First-principles data

ZrTiS4 (P-3m1) by PBE+D3(BJ) -> mean atomic volume 20 A^3/atom
Ba₂ZrPbO₆ (P4/mmm), -3% (001) biaxial strain by PBE -> mean atomic volume 15 A^3/atom
BaCaVO₄ (I4mm), +1.5% (100) biaxial strain by PET-OMat-S (machine-learned potential) -> mean atomic volume 15 A^3/atom
WSSe (P-6m2) by LDA -> mean atomic volume 18 A^3/atom
hcp Y (P63/mmc), +0.75% uniaxial strain along [11-20] by r2SCAN+rVV10 -> mean atomic volume 33 A^3/atom [measured: unstrained Y (P63/mmc): volume 33.79 Å³/atom (diffraction)]
Mg₃Cd₄SeTe₆ (Cm), +2% (001) biaxial strain by PBEsol+D3 -> mean atomic volume 32 A^3/atom
ordered GaP₀.₈As₀.₂ (R3m), P = 0.5 GPa by MACE-MPA-0+D3(BJ) (machine-learned potential) -> mean atomic volume 21 A^3/atom
YRe₂SiC (Cmcm) by PBE -> mean atomic volume 16 A^3/atom
Cs₂TeBrF₆ (Fm3̄m) by optB88-vdW -> mean atomic volume 25 A^3/atom
ordered Zr₀.₅Ti₀.₅Si₀.₅Ge₀.₅ (Pm) by SevenNet-l3i5 (machine-learned potential) -> mean atomic volume 17 A^3/atom
Bi2S3 (R-3) by PET-OMat-S (machine-learned potential) -> mean atomic volume 30 A^3/atom [measured: Bi2S3 (Pnma): volume 24.91 Å³/atom (diffraction)]
Ta₃Re₇ (P3m1) by PBEsol -> mean atomic volume 16 A^3/atom
ordered SnZr₀.₅Ti₀.₅O₃ (R3m) by r2SCAN -> mean atomic volume 14 A^3/atom
ordered MnS₀.₅Se₀.₅ (R3̄m), +2.4% (112̄0) biaxial strain by MACE-MPA-0 (machine-learned potential) (remark: not the ground state) -> mean atomic volume 19 A^3/atom
LiNaO (P4/nmm) by PBE -> mean atomic volume 11 A^3/atom
chalcopyrite BeSiN₂ by PBEsol -> mean atomic volume 8 A^3/atom [measured: BeSiN2 (Pna21): volume 8.36 Å³/atom (diffraction)]